Y$_{5}$Ge$_{3}$ (space group Fmmm, orthorhombic), indium-for-germanium substitution (9-fold site), 1 out of 12 / r2SCAN+rVV10 / density of states within about 0.4 eV of the Fermi energy 0.861 states/eV per atom
Ca$_{2}$MgAg$_{3}$ (space group P$\bar{3}$m1, trigonal) / GGA-PBEsol / density of states within about 0.4 eV of the Fermi energy 0.526 states/eV per atom
Ti$_{4}$Co$_{7}$Ge$_{6}$ (space group Im$\bar{3}$m, cubic) / optB88-vdW / density of states within about 0.4 eV of the Fermi energy 0.800 states/eV per atom
MgLaCoAl2 (space group P4/mmm), Pt substituting for Co, 1 in 8 / r2SCAN meta-GGA / density of states within about 0.4 eV of the Fermi energy 0.396 states/eV per atom
Cr$_{8}$B$_{3}$C (space group P422, tetragonal) / TPSS / density of states within about 0.4 eV of the Fermi energy 0.829 states/eV per atom
La$_{3}$NiCu$_{3}$ (space group P$\bar{1}$, triclinic), silver-for-copper substitution (next to 2 Cu), 1 out of 12 / r2SCAN+SOC / density of states within about 0.4 eV of the Fermi energy 0.724 states/eV per atom
Pd$_{2}$P (space group P31m, trigonal) / HISS / density of states within about 0.4 eV of the Fermi energy 0.353 states/eV per atom
CsCl-type FeAl / HSE06 hybrid DFT / density of states within about 0.4 eV of the Fermi energy 0.765 states/eV per atom / spin polarization near the Fermi level -82.99 % / largest atomic spin magnetic moment 0.987 μ_B [lab value: ordered moment 0 μB (for Fe)]
TiTa$_{6}$W (space group Pm$\bar{3}$, cubic), manganese-for-titanium substitution, 1 out of 4 / rMS-RPBEl / density of states within about 0.4 eV of the Fermi energy 0.977 states/eV per atom / spin polarization near the Fermi level 1.08 % / net spin magnetic moment per cell 3.837 μ_B / largest atomic spin magnetic moment 3.219 μ_B
1T-PtSe$_{2}$ (space group P$\bar{3}$m1, trigonal) / v2-sregTM / density of states within about 0.4 eV of the Fermi energy 0.237 states/eV per atom
NaMoCl$_{6}$ (space group R$\bar{3}$, rhombohedral) / PBEsol+SOC / density of states within about 0.4 eV of the Fermi energy 0.511 states/eV per atom / largest atomic spin magnetic moment 0.836 μ_B / highest atom-resolved orbital moment m$_{L}$ in absolute value 0.158 μ_B
GeSi$_{3}$C$_{3}$Sn (space group P3m1, trigonal) / HSE12s / density of states within about 0.4 eV of the Fermi energy 0.100 states/eV per atom
RuIn2 (space group P4/mmm), Cd substituting for In, 1 in 16 / r2SCAN meta-GGA / density of states within about 0.4 eV of the Fermi energy 0.448 states/eV per atom
ZrTi$_{2}$TaN$_{4}$ (space group P2/m, monoclinic), oxygen-for-nitrogen substitution (next to 2 Ta, 3 Ti and 1 Zr), 1 out of 16 / GGA-PBEsol / density of states within about 0.4 eV of the Fermi energy 0.388 states/eV per atom
Ir$_{2}$ZnAl (space group P4/mmm, tetragonal) / HSE06 hybrid DFT / density of states within about 0.4 eV of the Fermi energy 0.190 states/eV per atom
SrCaBi6 (space group P4/mmm), neutral Bi-on-Ca antisite, 32-atom cell / MS1 (remark: doubtful) / density of states within about 0.4 eV of the Fermi energy 0.567 states/eV per atom
V$_{7}$Pt (space group Im$\bar{3}$m, cubic), iron-for-platinum substitution, 1 out of 4 / GGA-PBEsol (remark: doubtful: the average over energy may be far from the value at the Fermi level itself, and can even change the other way) / density of states within about 0.4 eV of the Fermi energy 1.143 states/eV per atom
RhPd4Zn5 (space group P4/mmm), Cd substituting for Zn (site 1 of 3), 1 in 20 / HSE12s / density of states within about 0.4 eV of the Fermi energy 0.206 states/eV per atom
L21 TiCu$_{2}$Al, magnesium-for-aluminum substitution, 1 out of 8 / HSE06 hybrid DFT / density of states within about 0.4 eV of the Fermi energy 0.316 states/eV per atom
La6NiSn2 (space group Fm-3m), Cu substituting for Ni, 1 in 4 / rev-vdW-DF2 / density of states within about 0.4 eV of the Fermi energy 1.000 states/eV per atom
LaPdGaAl (space group R3m, rhombohedral), germanium-for-gallium substitution, 1 out of 8 / vdW-DF2 / density of states within about 0.4 eV of the Fermi energy 0.672 states/eV per atom
LaZn2Al2 (space group I4/mmm), Ge substituting for Al, 1 in 10 / AM05 / density of states within about 0.4 eV of the Fermi energy 0.300 states/eV per atom
ordered Hf$_{0.6}$Ti$_{0.4}$N (space group I4/mmm, tetragonal), tin-for-hafnium substitution (site 2 of 2), 1 out of 15 / GGA-PBEsol / density of states within about 0.4 eV of the Fermi energy 0.382 states/eV per atom
beta-W-type Nb$_{3}$In, sodium-for-indium substitution, 1 out of 8 / HSE06 hybrid DFT / density of states within about 0.4 eV of the Fermi energy 0.876 states/eV per atom